First-principles data

Compound, Space group, System, Theory, Result, lab value
SbB5N6, "R32, #155", -, PBE+D3(BJ), mass density 3.446 g cm⁻³; average nearest-neighbor distance ⟨dNN⟩ 1.528 Å; a-axis lattice constant 4.686 Å; unit-cell parameter c 19.75 Å; Sb-site bond length averaged over the 3 nearest neighbours 2.072 Å, -
VB, Fm-3m, -2.25% uniaxial strain along [110], LDA, mass density 5.548 g cm⁻³; average nearest-neighbor distance ⟨dNN⟩ 2.094 Å; shortest center-to-vertex distance in the B coordination polyhedron 2.094 Å; longest B bond length in the first coordination shell 2.109 Å; mean transverse normal strain 0.657 %, unstrained VB (Cmcm): density = 5.6 g/cm³
Ba8Bi4OH2, "I4/mmm, #139", -, GGA-PBEsol, mass density 6.371 g cm⁻³; average nearest-neighbor distance ⟨dNN⟩ 2.932 Å; unit-cell parameter c 37.92 Å; mean first-shell distance at the Bi site 3.752 Å, "a = 5.191, c = 38.376 Å (X-ray diffraction)"
KScSn2O6, "Amm2, #38", -, r²SCAN, mass density 5.219 g cm⁻³; average nearest-neighbor distance ⟨dNN⟩ 2.094 Å; a-axis lattice constant 8.048 Å; lattice parameter b 5.641 Å; unit-cell parameter c 5.852 Å; Sn-site bond length averaged over the 6 nearest neighbours 2.049 Å, -
Ge4Sb2BrI, "Cm, #8", -, GGA-PBEsol, mass density 5.819 g cm⁻³; average nearest-neighbor distance ⟨dNN⟩ 2.829 Å; a-axis lattice constant 14.17 Å; lattice parameter b 4.141 Å; unit-cell parameter c 7.329 Å; cell angle beta (conventional cell) 100.5 °, -
zinc-blende mercury selenide, -, -, GGA-PBEsol, mass density 8.021 g cm⁻³; average nearest-neighbor distance ⟨dNN⟩ 2.659 Å; a-axis lattice constant 6.140 Å; Hg-site bond length averaged over the 4 nearest neighbours 2.659 Å, "density = 8.25 g/cm³ (sphalerite), a = 6.086 Å"
CoNi2Ge6, P-3m1, -, GGA-PBE, mass density 7.220 g cm⁻³; average nearest-neighbor distance ⟨dNN⟩ 2.461 Å; a-axis lattice constant 4.048 Å; unit-cell parameter c 9.918 Å; mean first-shell distance at the Ge site 2.600 Å, -
SiSn, "Fm-3m, #225", +0.75% biaxial strain parallel to (001), GGA-PBE, mass density 5.320 g cm⁻³; average nearest-neighbor distance ⟨dNN⟩ 2.825 Å; shortest center-to-vertex distance in the Si coordination polyhedron 2.825 Å; longest Si bond length in the first coordination shell 2.848 Å; out-of-plane strain normal to (001) -0.070 %, -
β-tin nitride, -, -, GGA-PBE, mass density 5.698 g cm⁻³; average nearest-neighbor distance ⟨dNN⟩ 2.051 Å; a-axis lattice constant 8.939 Å; unit-cell parameter c 3.472 Å; Sn-site bond length averaged over the 4 nearest neighbours 2.060 Å, "Sn3N4 (γ, spinel, Fd-3m): density = 7.42 g/cm³"
Pt3LiPd, P21/m, -, GGA-PBEsol, mass density 16.23 g cm⁻³; average nearest-neighbor distance ⟨dNN⟩ 2.678 Å; a-axis lattice constant 4.663 Å; lattice parameter b 2.717 Å; unit-cell parameter c 11.40 Å; cell angle beta (conventional cell) 98.30 °, -
Fe5Ga3Al2, C2/m, -, GGA-PBE, mass density 7.109 g cm⁻³; average nearest-neighbor distance ⟨dNN⟩ 2.606 Å; a-axis lattice constant 8.245 Å; lattice parameter b 3.709 Å; unit-cell parameter c 8.286 Å; cell angle beta (conventional cell) 90.44 °, -
Ni7Sn4, "P-6m2, #187", -, GGA-PBE, mass density 8.979 g cm⁻³; average nearest-neighbor distance ⟨dNN⟩ 2.520 Å; a-axis lattice constant 4.260 Å; unit-cell parameter c 10.42 Å; mean first-shell distance at the Ni site 2.721 Å, -